First-principles data

Q: What does HSE06@PBE give for BaPt$_2$S$_3$ (#92)?
A: The calculated width of the largest electronic gap close to E$_F$ is 1.937 eV and the calculated ε(lowest unoccupied) − ε(highest occupied) is 1.937 eV.

Task: estimate the SevenNet-0 (machine-learned potential) result for LaB2 (Fmmm).
Answer: atomic volume 18.3 Å3/atom

Q: What does DFT-PBE give for LaY$_2$S$_3$ (#71)?
A: The calculated density is 5.072 g/cc, the ⟨d$_{NN}$⟩ is 2.776 angstrom, the lattice parameter a is 3.969 angstrom, the cell length b is 5.667 angstrom, the lattice parameter c is 12.02 angstrom and the mean La–neighbor distance (6 nearest neighbors) is 2.888 angstrom.

Q: What does DFT-r2SCAN give for the (11-20) surface plane of RbCd$_4$As$_3$ (#166) (8.9 Å film)?
A: The CBM depth below vacuum is 3.84 eV.

Q: What does DFT-PBE give for the (010) surface of FeNiB2 (Pmc21) (11.7 Å film) (remark: doubtful: it includes the strain energy of another functional's geometry)?
A: The surface energy per unit area is 2.75 J/m².

Q: What does DFT-r2SCAN give for the (100) surface plane of rutile VO$_2$ (#136) (6.9 Å film)?
A: The work function is 6.06 eV.
Measurements on VO2 (P21/c) find a work function of 4.81 eV.

Task: estimate the r2SCAN+D3(BJ) result for Bi2InSbS6 (Cm) (remark: doubtful: the cell and its end members may not have kept one structure).
Answer: ΔE$_{mix}$ vs. Cm BiSbS$_3$ and Cm BiInS$_3$ -10.44 meV per atom

Q: What does PET-OMAD-S (machine-learned potential) give for the (100) surface plane of In$_2$AlAs$_3$ (#119) (10.5 Å film)?
A: The surface energy per unit area is 0.59 J/m².

Task: estimate the DFT-r2SCAN result for FeCo$_2$Pt (#47).
Answer: magnetization M 1.75 μB per atom

Task: estimate the rev-vdW-DF2 result for the (001) surface plane of ZnTi$_4$As$_4$Se (#139) (5.1 Å film).
Answer: work function 4.27 eV

Task: estimate the DFT (LDA) result for ordered Ba$_{0.5}$Sr$_{0.5}$Cd (#225).
Answer: atomic volume 32.0 Å3/atom

Task: estimate the DFT-PBEsol result for the (010) surface plane of ordered Ga$_{0.5}$Al$_{0.5}$BN$_2$ (#8) (5.7 Å film).
Answer: ⟨d$_{NN}$⟩ 1.584 angstrom, separation of the film's two opposite outermost atomic planes 4.661 angstrom and shortest interatomic distance 1.441 angstrom

Q: What does rSCAN give for the (110) surface of NbP (I41md) (8.2 Å film) (remark: doubtful: it includes the strain energy of another functional's geometry)?
A: The surface energy per unit area is 2.27 J/m².

Task: estimate the DFT-r2SCAN result for Ag5CuSn6 (R-3).
Answer: calculated density 8.108 g/cc, ⟨d$_{NN}$⟩ 2.737 angstrom, lattice parameter a 7.500 angstrom, lattice parameter c 16.59 angstrom and mean Ag–neighbor distance (8 nearest neighbors) 2.857 angstrom

Q: What does DFT-PBE give for ordered BaZr$_{0.5}$Ti$_{0.5}$O$_3$ (#99)?
A: The low-frequency dielectric constant is 72.0.

Task: estimate the PBEsol+D3 result for In$_3$AlGa$_2$N$_6$ (#8).
Answer: atomic volume 13.2 Å3/atom

Q: What does PBE+D3(BJ) give for an ultrathin sheet of MoSSe (#186) (4 layers) (remark: doubtful)?
A: The E$_{vac}$ − E$_{VBM}$ is 3.57 eV.

Q: What does rVV10 give for the (100) surface of WMo (Cmmm) (9.5 Å film) (remark: doubtful: it includes the strain energy of another functional's geometry)?
A: The surface energy per unit area is 3.87 J/m².

Q: What does DFT-r2SCAN give for neutral N at an interstitial site in ZrWAlC (#187) (32-atom cell)?
A: The density of electronic states g(E) within roughly 0.4 eV on either side of the Fermi level is 0.462 states/eV per atom.

Q: What does DFT (LDA) give for Ni?
A: The atomic volume is 10.0 Å3/atom.
As measured, it has a volume of 10.94 Å³/atom (293 K, diffraction).

Task: estimate the DFT-r2SCAN result for HfZr3Se2S6 (C2) (remark: doubtful).
Answer: directionally averaged hole effective mass (harmonic mean) 0.815 m0

Task: estimate the optB88-vdW result for TaIrSi (Pnma) (remark: doubtful: it includes the strain energy of another functional's geometry).
Answer: formation energy from the elements -0.68 eV atom⁻¹

Q: What does PET-OMat-S+D3(BJ) (machine-learned potential) give for β-Si$_3$N$_4$?
A: The Hill shear modulus is 117.8 GPa, the Hill-averaged Young's modulus is 303.7 GPa, the elastic stiffness constant C$_{11}$ is 408.4 GPa, the elastic stiffness constant C$_{12}$ is 184.2 GPa, the elastic stiffness constant C$_{13}$ is 112.9 GPa and the elastic stiffness constant C$_{33}$ is 522.3 GPa.
Measurements on Si3N4 (P63/m) find a shear modulus of 123 GPa (β), a Young's modulus of 310 GPa (ceramic, hot-pressed, Si3N4 > 95%), a C11 of 438 GPa (β, gas-pressure sintered polycrystal, single-crystal constants derived from X-ray elastic constants via Kröner model, X-ray diffraction), a C12 of 195 GPa (single crystal, Brillouin scattering), a C13 of 127 GPa (single crystal, Brillouin scattering) and a C33 of 574 GPa (single crystal, Brillouin scattering).

Q: What does PBE+D3(BJ) give for neutral Se on the S site (site 2 of 4) in ordered W$_{0.25}$Mo$_{0.75}$SSe (#156) (36-atom cell)?
A: The mean radial displacement of the defect's first coordination shell (positive outward) is 0.041 angstrom and the largest displacement of a host atom is 0.046 angstrom.